Computed values

Q: What does AM05 give for F$_{6}$HfMn (Fm-3m, cubic)?
A: The largest spin moment on one atom is 4.620 μB.

Q: What does AFQMC give for cubic BaF2 (Fm-3m) (started as C2/m)?
A: The cohesive energy is 5.363 eV/atom.
In experiments on it, the cohesive energy is 367.4 kcal/mol.

Q: What does PET-OMat-S (machine-learned potential) give for BeCd$_{2}$PbS$_{4}$ (I-42m, tetragonal)?
A: The highest zone-centre vibration of the computed cell is 468.1 cm⁻¹.

Q: What does r2SCAN meta-GGA give for LaNiO2 (P4/mmm) (remark: doubtful)?
A: The volume is 13.1 Å³ per atom.

Q: What does r2SCAN meta-GGA give for LaMo2C2 (I4/mmm)?
A: The computed band gap is 0.00 eV.

Q: What does r²SCAN+SOC give for HfN$_{2}$Zr (Pmma, orthorhombic)?
A: The density of states within about 0.2 eV of the Fermi level is 0.262 states/eV per atom.

Q: What does PET-OMAD-S (machine-learned potential) give for As$_{3}$Mg$_{2}$V (Cmc2$_{1}$, orthorhombic)?
A: The elastic Debye temperature is 164.5 K.

Task: estimate the r²SCAN+SOC result for InTiF5 (Imm2).
Answer: volume 19.1 Å³ per atom

Q: What does DFT (PBEsol) give for AlGaSb$_{2}$ (I-42d, tetragonal)?
A: The elastic constant C33 is 80.93 GPa, the elastic constant C44 is 38.33 GPa, the highest zone-centre vibration of the computed cell is 312.7 cm⁻¹, the Poisson's ratio (Hill average) is 0.260, the Vickers hardness (empirical estimate) is 4.552 GPa and the longitudinal speed of sound in a polycrystal is 4.361 km/s.
Measurements on Al0.5Ga0.5Sb (alloy, F-43m) find a Knoop hardness of 335 kgf/mm² (polycrystal).

Task: estimate the SG4 result for La$_{3}$NiO (Pm-3m, cubic) (remark: without LO-TO splitting).
Answer: highest zone-center phonon frequency 411 cm⁻¹

Task: estimate the r2SCAN meta-GGA result for MoW$_{2}$ (Cmmm, orthorhombic).
Answer: electron-phonon coupling constant λ 0.305 and electrons' mean free path at 300 K 15.64 nm

Q: What does optB88-vdW give for clinosafflorite (As$_{2}$Co) (remark: doubtful: the gap is so narrow that the bands may be crossed or inverted)?
A: The computed smallest direct gap is 0.210 eV.
When it is measured, the band gap is 0.35 eV (thermal gap, approximate).

Q: What does rVV10 give for HfSe$_{2}$SnTe$_{2}$ (P-3m1, trigonal)?
A: The lowest optical phonon at the zone centre (negative if imaginary) is 22.08 cm⁻¹.

Task: estimate the PET-OMat-S (machine-learned potential) result for Hf$_{2}$InMo (P4/mmm, tetragonal) (under an applied pressure of 6 GPa) (remark: without LO-TO splitting).
Answer: highest zone-center phonon frequency 199 cm⁻¹

Q: What does DFT (PBEsol) give for BiInS$_{3}$ (P2$_{1}$/m, monoclinic)?
A: The volume is 25.0 Å³ per atom.

Task: estimate the DFT (PBEsol) result for B$_{4}$NiW$_{3}$ (Cm, monoclinic).
Answer: lowest optical phonon at the zone centre (negative if imaginary) 81.63 cm⁻¹

Q: What does vdW-DF-cx give for cubic Na$_{3}$Sb (-0.5% uniaxial deformation along [001])?
A: The volume is 26.8 Å³ per atom.
Measurements on unstrained Na3Sb (P63/mmc) find a volume of 29.48 Å³/atom (diffraction).

Q: What does DFT (PBEsol) give for HgTe$_{4}$Zn$_{3}$ (P-43m, cubic)?
A: The lowest optical phonon at the zone centre (negative if imaginary) is 32.88 cm⁻¹ and the birefringence (extraordinary less ordinary index) is 0.000.

Q: What does rVV10 give for Bi$_{2}$S$_{4}$Sr (R-3m, rhombohedral)?
A: The bulk modulus is 41 GPa.

Q: What does LAK give for PtS (P42/mmc) (+2.25% shear strain between [001] and [100])?
A: The energy relative to the unstrained cell is 1.143 meV/atom and the shear stress is 0.740 GPa.

Task: estimate the HSEsol result for CuSc4AlTe8 (P-42m).
Answer: volume 34.0 Å³ per atom

Task: estimate the DFT (PBEsol) result for GaGe$_{5}$ (P-6m2, hexagonal).
Answer: resistivity times mean free path, ρλ (along c) 6.164 10⁻¹⁶ Ω m²

Q: What does HSE06 hybrid DFT give for In4PSb3 (P-4m2)?
A: The computed smallest direct gap is 0.348 eV.

Task: estimate the r2SCAN meta-GGA result for In2NP (P3m1) (-1.5% biaxial strain in the (0001) plane) (remark: without LO-TO splitting).
Answer: highest zone-center phonon frequency 543 cm⁻¹